Computed values

With MACE-MPA-0 (machine-learned potential), we obtain for ordered Pt2Ge0.75Si0.25 (Pmm2) (remark: doubtful: it relaxed to a cell whose proportions differ from the given one's by over 8%; without LO-TO splitting) a top zone-centre optical mode of 346 1/cm.
Calculations on ordered Cd0.25Zn0.75S0.25Se0.75 (R3m) (+1% uniaxial strain along [1-100]) with SevenNet-l3i5 (machine-learned potential) yield a volume per atom of 24 Å^3/atom.
Calculations on fluorite calcium difluoride (+1% uniaxial strain along [001], other dimensions held) with PBE0@PBE yield a calculated band-gap energy of 9.9 eV. In experiments on unstrained CaF2 (Fm-3m), the band gap is 12.0 eV (298 K).
Calculations on Pt2SeTe3 (P-1) with rev-vdW-DF2 yield a volume per atom of 25 Å^3/atom.
Calculations on ordered CoGe0.25Si0.75 (R3) (-1% uniaxial strain along [1-100]) with GFN1-xTB (tight binding) yield a volume per atom of 12 Å^3/atom.
Calculations on CrFeB2 (I41md) with SevenNet-l3i5 (machine-learned potential) (remark: without LO-TO splitting) yield a top zone-centre optical mode of 757 1/cm.
With DFT (PBEsol), we obtain for rutile ruthenia (+0.5% uniaxial strain along [001]) (remark: without LO-TO splitting) a top zone-centre optical mode of 717 1/cm. As measured, unstrained RuO2 (rutile, P42/mnm) has a highest zone-centre phonon of 716 cm⁻¹ (single crystal, B2g, highest of Raman-active modes only, Raman scattering).
With r²SCAN0, we obtain for YGa2BN4 (Pm) a calculated smallest direct gap of 3.971 eV.
With DFT (PBE), we obtain for InBeP (P4/nmm) a crystal density of 4.720 g/cm³, a mean nearest-neighbour distance of 2.496 Å, a length of lattice vector a of 3.597 Å, a lattice constant c of 8.417 Å and an avg. NN distance at the In site (9 neighbors) of 3.292 Å.
With DFT-LDA, we obtain for ordered Si0.5Sn0.5 (P6_3/mmc) an E_form of 0.3 eV/atom.
With PET-OMAD-S (machine-learned potential), we obtain for ordered Ti2In0.5Al0.5N (P-6m2) a volume per atom of 13 Å^3/atom.
Calculations on ordered Ga0.5Al0.5As0.5Sb0.5 (R3m) with DFT (PBE) yield an elastic tensor component C44 of 28.82 GPa, a ν (Hill average) of 0.250, a Vickers hardness predicted by an empirical model of 4.733 GPa, a longitudinal acoustic velocity (polycrystalline average) of 4.567 km s⁻¹, a vt (polycrystal) of 2.638 km s⁻¹ and an elastic Debye temperature θD of 290.5 K.
Calculations on ordered K0.5Li0.5TaO3 (R3) with SevenNet-l3i5 (machine-learned potential) yield a B0 of 53 GPa.
Calculations on Mg3ZrSn2O9 (P-3m1) with r2SCAN meta-GGA yield a directional harmonic mean hole mass ⟨1/mh*⟩⁻¹ of 1.697 m_0.
Calculations on Al (aluminium) with DFT (PBE) yield a volume per atom of 16 Å^3/atom. Experiment gives Al (Fm-3m) a volume of 16.41 Å³/atom (diffraction).
Calculations on Al3GaAs4 (P-43m) (+4.5% biaxial strain in the (111) plane) with GFN1-xTB (tight binding) yield an E_strain of 30.79 meV/atom and an average in-plane stress (tensile positive) of 4.590 GPa.
With r²SCAN+D3(BJ), we obtain for InSbCl3I3 (P3) a calculated smallest direct gap of 2.431 eV.
With MACE-MPA-0 (machine-learned potential), we obtain for ordered Ge0.4Si0.6O2 (C2) (+1% biaxial strain in the (001) plane, other dimensions held) an E_strain of 1.147 meV/atom and an average in-plane stress (tensile positive) of 0.835 GPa.
Calculations on a two-dimensional crystal of TaAsCl with DFT (PBEsol) yield a lowest zone-center optical phonon frequency (negative if imaginary) of 98.41 1/cm.
Calculations on Mg4Al6O12S (I-43m) with DFT (PBE) yield a ν (Hill average) of 0.316, a longitudinal acoustic velocity (polycrystalline average) of 7.914 km s⁻¹, a vt (polycrystal) of 4.103 km s⁻¹ and an elastic Debye temperature θD of 568.3 K.
With GW (G₀W₀@PBE), we obtain for ordered In0.75Ga0.25Se0.5S0.5 (P3m1) (-3% biaxial strain in the (0001) plane) a calculated smallest direct gap of 1.908 eV.
With PET-MAD-S 1.6 (machine-learned potential), we obtain for ScAuSi (P-6m2) a volume per atom of 18 Å^3/atom. In the lab, it shows a volume of 17.42 Å³/atom (diffraction).
With PET-MAD-S 1.6 (machine-learned potential), we obtain for ordered Sn0.5Si0.5O2 (Cmmm) a lowest zone-center optical phonon frequency (negative if imaginary) of 153.4 1/cm.
Calculations on V2C (vanadium hemicarbide) (Fd-3m) with DFT-LDA yield a volume per atom of 10 Å^3/atom. When V2C (Pbcn) is measured, the volume is 10.99 Å³/atom (diffraction).
With WC, we obtain for CdVO3 (Cmcm) a net magnetic moment μ of 0.2 Bohr magnetons per atom. Experiment gives CdVO3 (Pnma) a net moment of 0.2 μB/atom (roughly, at 2 K, by SQUID magnetometry, on a polycrystal).
Calculations on Pd2MnNiO4 (C2/m) (on the lattice of Pd2CoNiO4) with DFT (PBE) yield a DOS within ~0.2 eV of EF of 0.493 states/eV per atom and a spin polarization around the Fermi energy of -11.65 %.
Calculations on SnWO5 (Cc) (-2% uniaxial strain along [010]) with DFT (PBEsol) yield a volume per atom of 12 Å^3/atom.
Calculations on Ba2Sc2NiO6 (I4mm) with PBE+U yield a volume per atom of 16 Å^3/atom.
Calculations on TiNbAl6 (C2/m) with DFT (PBEsol) yield an E_form of -0.4 eV/atom.
With r²SCAN+rVV10, we obtain for TaNbMo2S8 (Pm) (-3.6% uniaxial strain along [010]) a DOS within ~0.4 eV of EF of 0.462 states/eV per atom.
Calculations on HgBrI (P-4m2) with PBE+D3(BJ) yield a length of lattice vector a of 4.334 Å, a lattice constant c of 11.69 Å, a crystal density of 6.159 g/cm³ and a mean nearest-neighbour distance of 2.754 Å.
With LDA (VWN)+U, we obtain for CdNiO2 (R-3m) (remark: doubtful) a directional harmonic mean hole mass ⟨1/mh*⟩⁻¹ of 1.015 m_0.